First-principles data

GGA-PBEsol predicts that SnPdAg in I4/mmm has a volume per atom of 18.2 Å³/atom. MACE-MPA-0 (machine-learned potential) gives W3Nb in Cmmm (biaxially strained by +3% in the (001) plane) a volume per atom of 17.0 Å³/atom. DFT-LDA predicts that ordered GaP0.5As0.5 in Pm (56% unlike-species pairs, Pm ordering) has a volume per atom of 20.8 Å³/atom. GGA-PBE gives V2HfC2Si in P3m1 (biaxially strained by -1.2% in the (0001) plane) a volume per atom of 12.0 Å³/atom. MACE-MPA-0 (machine-learned potential) predicts that Ti2CO in R-3m (-2% biaxial strain in the (11-20) plane) has a volume per atom of 9.8 Å³/atom. GGA-PBE gives ordered Hg0.8Zn0.2Te in I-4m2 a volume per atom of 35.3 Å³/atom. GGA-PBEsol predicts that CuScOTe in Pmm2 has a volume per atom of 17.7 Å³/atom. PET-OMAD-S+D3(BJ) (machine-learned potential) predicts that antimony telluride in R-3m (under uniaxial strain of +0.75% in the [11-20] direction) has a volume per atom of 29.7 Å³/atom. Measurements on unstrained Sb2Te3 (R-3m) find a volume of 31.97 Å³/atom (302 K, diffraction). GFN1-xTB (tight binding) gives AgCuCl2 in P-4m2 (remark: doubtful: it relaxed to a cell whose proportions differ from the given one's by over 8%) a volume per atom of 23.8 Å³/atom. PET-OMat-S (machine-learned potential) predicts that CuCo5S8 in F-43m (-0.5% biaxial strain in the (111) plane) has a volume per atom of 14.7 Å³/atom. GGA-PBE predicts that ordered Cd0.5Hg0.5S0.5Te0.5 in Pmm2 (biaxially strained by +2% in the (001) plane) has a volume per atom of 31.7 Å³/atom. SevenNet-l3i5 (machine-learned potential) predicts that mercuric sulfate in F-43m has a volume per atom of 26.3 Å³/atom. In experiments on HgSO4 (Pmn21), the volume is 12.65 Å³/atom (diffraction). GGA-PBEsol predicts that ordered Sr0.5Ca0.5Hf0.5Zr0.5O3 in F-43m has a volume per atom of 13.8 Å³/atom. GGA-PBE gives B8 barium oxide (biaxially strained by +0.5% in the (0001) plane) a volume per atom of 21.1 Å³/atom. DFT-LDA predicts that IrPtSi2 in Pmn2_1 has a volume per atom of 14.3 Å³/atom. GGA-PBEsol predicts that Ru3LuB2 in P6/mmm has a volume per atom of 12.7 Å³/atom. Experimentally, it has a volume of 12.88 Å³/atom (diffraction).